{"compound": "tetragonal ZnF2", "system": "geometry: r2SCAN", "method": "r2SCAN with independent particles and G0W0's gap, at long wavelengths", "refraction index": 1.46, "birefringence": 0.0216, "experiment": "refractive index = 1.497 (rutile, single crystal)"}
{"compound": "Eu2 O12 W3", "space_group": "C2/c", "method": "LDA", "net spin moment [Bohr magnetons per atom]": 0.7}
{"compound": "chalcopyrite AgAlSe2", "method": "PBE+D3", "heat of formation [eV/atom]": -0.6}
{"compound": "Pb1 Rh1", "space_group": "P6/mmm", "method": "r2SCAN", "V/N [Å3/atom]": 21, "experiment": "volume = 20.61 Å³/atom (diffraction)"}
{"compound": "Gd5 Si3", "space_group": "P63/mcm", "method": "r2SCAN", "cell parameter a [angstrom]": 8.612, "c-axis length [angstrom]": 6.374, "experiment": "a = 8.51, c = 6.39 Å (Mn5Si3 type)"}
{"compound": "ferberite (FeWO4)", "space_group": "P2/c", "system": "on the r2SCAN+U structure", "method": "r2SCAN0", "calculated Eg [eV]": 3.2}
{"compound": "Cd1 S4 Yb2", "space_group": "Fd-3m", "method": "OFR2", "calculated Eg [eV]": 0.0, "experiment": "band gap = 2.4 eV (powder, 300 K, optical)"}
{"compound": "rock-salt YSb", "space_group": "Fm-3m", "method": "rVV10", "V/N [Å3/atom]": 30, "experiment": "volume = 29.28 Å³/atom (diffraction)"}
{"compound": "C15 LuIr2", "method": "LDA", "V/N [Å3/atom]": 17, "experiment": "volume = 17.25 Å³/atom (diffraction)"}
{"compound": "Th3P4-type La3Se4", "method": "revPBE+D3", "longitudinal velocity of sound [km s⁻¹]": 4.14, "vT [km s⁻¹]": 2.22, "θ_Debye [K]": 251, "experiment": "Debye temperature = 195 K (calorimetric)"}
{"compound": "Zn2Mo3O8", "space_group": "P63mc", "method": "r2SCAN+rVV10", "cell parameter a [angstrom]": 5.749, "c-axis length [angstrom]": 9.878, "experiment": "a = 5.773, c = 9.912 Å (18 K, diffraction)"}
{"compound": "O3 Pb2", "space_group": "P21/c", "method": "MS2", "heat of formation [eV/atom]": -1.0, "experiment": "formation enthalpy = -491.7 kJ/mol (298 K)"}
{"compound": "K1 O3 V1", "space_group": "Pbcm", "method": "r2SCAN", "total (electronic + ionic) dielectric constant": 12, "experiment": "static permittivity = 9.5 (single crystal, along Z)"}
{"compound": "Cd1 Na2 S4 Sn1", "space_group": "C2", "method": "r2SCAN+D4", "V/N [Å3/atom]": 27}
{"compound": "Ba1 Hg1 Se2", "space_group": "Pmc21", "system": "geometry optimized at the r²SCAN+rVV10 level", "method": "HSE06", "calculated smallest valence-to-conduction band separation at the same k-point [eV]": 1.62, "experiment": "band gap = 1.56 eV (optical diffuse reflectance spectroscopy)"}
{"compound": "Ti2AlC MAX phase", "space_group": "P63/mmc", "method": "LDA", "longitudinal velocity of sound [km s⁻¹]": 8.69, "vT [km s⁻¹]": 5.42, "θ_Debye [K]": 750, "experiment": "longitudinal speed of sound = 8500 m/s (211 MAX phase), transverse speed of sound = 5400 m/s (211 MAX phase), Debye temperature = 741 K (211 MAX phase, from elastic constants)"}
{"compound": "awaruite (FeNi3)", "method": "MS2", "bulk elastic modulus [GPa]": 214}
{"compound": "rock-salt NdN", "system": "geometry: r2SCAN", "method": "DD-RSH-CAM", "remark": "4f levels left out", "calculated Eg [eV]": 0.3}
{"compound": "Co3 V1", "space_group": "P63/mmc", "method": "rVV10", "net spin moment [Bohr magnetons per atom]": 0.0}
{"compound": "cubic Laves phase NbCr2", "method": "BEEF-vdW", "heat of formation [eV/atom]": 0.0, "experiment": "formation enthalpy = -8.701 kJ/mol (drop solution calorimetry)"}
{"compound": "LiH", "space_group": "Fm-3m", "method": "vdW-DF2", "bulk elastic modulus [GPa]": 35, "experiment": "bulk modulus = 31.5 GPa (single crystal, 298 K, 7Li isotope, adiabatic)"}
{"compound": "tetragonal scheelite BiVO4", "method": "r2SCANh", "remark": "of the electrons alone, at long wavelengths", "refraction index": 2.46, "birefringence": 0.180, "experiment": "BiVO4 (phase not stated): refractive index = 2.45 (single crystal, at 670 nm, mean refractive index)"}
{"compound": "N6 Sr1", "space_group": "Fddd", "method": "PBE0", "total (electronic + ionic) dielectric constant": 7, "experiment": "static permittivity = 8.3"}
{"compound": "A15 Ti3Ir", "space_group": "Pm-3n", "method": "optB88-vdW", "net spin moment [Bohr magnetons per atom]": 0.0}
{"compound": "monoclinic WO2", "method": "BEEF-vdW", "V/N [Å3/atom]": 11, "experiment": "volume = 11.09 Å³/atom (diffraction)"}
{"compound": "CsSbSe2", "space_group": "P21/c", "method": "AM05", "V/N [Å3/atom]": 37, "experiment": "volume = 35.65 Å³/atom (diffraction)"}
{"compound": "Ba1 Co1 F4", "space_group": "Cmc21", "method": "HSE06+D3", "Co spin magnetic moment ms [μB]": 2.62, "experiment": "ordered moment = 3.4 μB (for Co, 4.7 K)"}
{"compound": "I6 Pb5 S2", "space_group": "C2/m", "system": "geometry optimized at the r²SCAN+rVV10 level", "method": "DD-RSH-CAM with spin-orbit coupling", "calculated smallest valence-to-conduction band separation at the same k-point [eV]": 2.31, "experiment": "optical gap = 2.0 eV (approximate value, reflection spectra)"}
{"compound": "Ga1 Zr2", "space_group": "I4/mcm", "method": "r2SCAN", "heat of formation [eV/atom]": -0.5, "experiment": "formation enthalpy = -160 kJ/mol (give or take 0.022, by direct synthesis calorimetry)"}
{"compound": "As1 Na1 S2", "space_group": "P21/c", "method": "r2SCAN", "energy required to separate the solid into free neutral atoms [eV/atom]": 3.18}
{"compound": "Bi2 I4 O13", "space_group": "P212121", "method": "AM05", "calculated smallest valence-to-conduction band separation at the same k-point [eV]": 3.09}
{"compound": "Cs1 O6 Sc1 Se2", "space_group": "Pnma", "method": "r2SCAN0", "calculated smallest valence-to-conduction band separation at the same k-point [eV]": 6.99, "experiment": "optical gap = 5.2 eV (298 K, UV-vis diffuse reflectance)"}